{"compound": "orthorhombic ISSc", "space_group": "#59", "method": "r2SCAN+D3", "formation energy from the elements [eV per atom]": -1.9}
{"compound": "trigonal Ba3Bi2O9Te", "space_group": "#165", "method": "revPBE", "formation energy from the elements [eV per atom]": -1.8}
{"compound": "half-Heusler HfPdSn", "space_group": "#216", "method": "BEEF-vdW", "formation energy from the elements [eV per atom]": -0.6}
{"compound": "B2 AlRh", "method": "PET-MAD (a learned potential that was trained on r2SCAN), at its own relaxed structure and not DFT's", "formation energy from the elements [eV per atom]": -1.2, "expt.": "formation enthalpy = -212.7 kJ/mol (powder, direct synthesis calorimetry)"}
{"compound": "Pd2Al", "space_group": "Pnma", "method": "r2SCAN0", "formation energy from the elements [eV per atom]": -1.0}
{"compound": "gamma′-AlNi3", "space_group": "#221", "method": "LAK", "formation energy from the elements [eV per atom]": -0.3, "expt.": "formation enthalpy = -150.8 kJ/mol (α')"}
{"compound": "trigonal As2Mn2Zn", "space_group": "#164", "method": "r2SCANh", "formation energy from the elements [eV per atom]": -0.4}
{"compound": "LaCuOTe", "space_group": "P4/nmm", "method": "r2SCAN, corrected for spin-orbit coupling", "formation energy from the elements [eV per atom]": -2.1}
{"compound": "half-Heusler HfPtSn", "method": "vdW-DF2", "formation energy from the elements [eV per atom]": -0.8}
{"compound": "BaAl4Se7", "space_group": "Pc", "method": "B3LYP", "formation energy from the elements [eV per atom]": -1.4}
{"compound": "h-InO3Tb", "method": "HSE06", "formation energy from the elements [eV per atom]": -2.7}
{"compound": "Heusler MnRh2Sn", "space_group": "#225", "method": "PET-OMATPES (a learned potential that was trained on r2SCAN), at its own relaxed structure and not DFT's", "formation energy from the elements [eV per atom]": -0.6}
{"compound": "hexagonal Sc5Si3", "space_group": "#193", "system": "r2SCAN-optimized structure", "method": "RPA", "formation energy from the elements [eV per atom]": -0.8, "expt.": "formation enthalpy = -719.1 kJ/mol (solute-solvent drop calorimetry at 1473 K)"}
{"compound": "alpha-IrLi2O3", "space_group": "#12", "method": "PBE", "formation energy from the elements [eV per atom]": -1.4}
{"compound": "orthorhombic Ga2GeS6Sn", "space_group": "#43", "method": "BLYP", "formation energy from the elements [eV per atom]": -0.5}
{"compound": "C40 NbSi2", "space_group": "P6222", "method": "vdW-DF-cx", "formation energy from the elements [eV per atom]": -0.6, "expt.": "formation enthalpy = -138.1 kJ/mol (hexagonal, 298 K)"}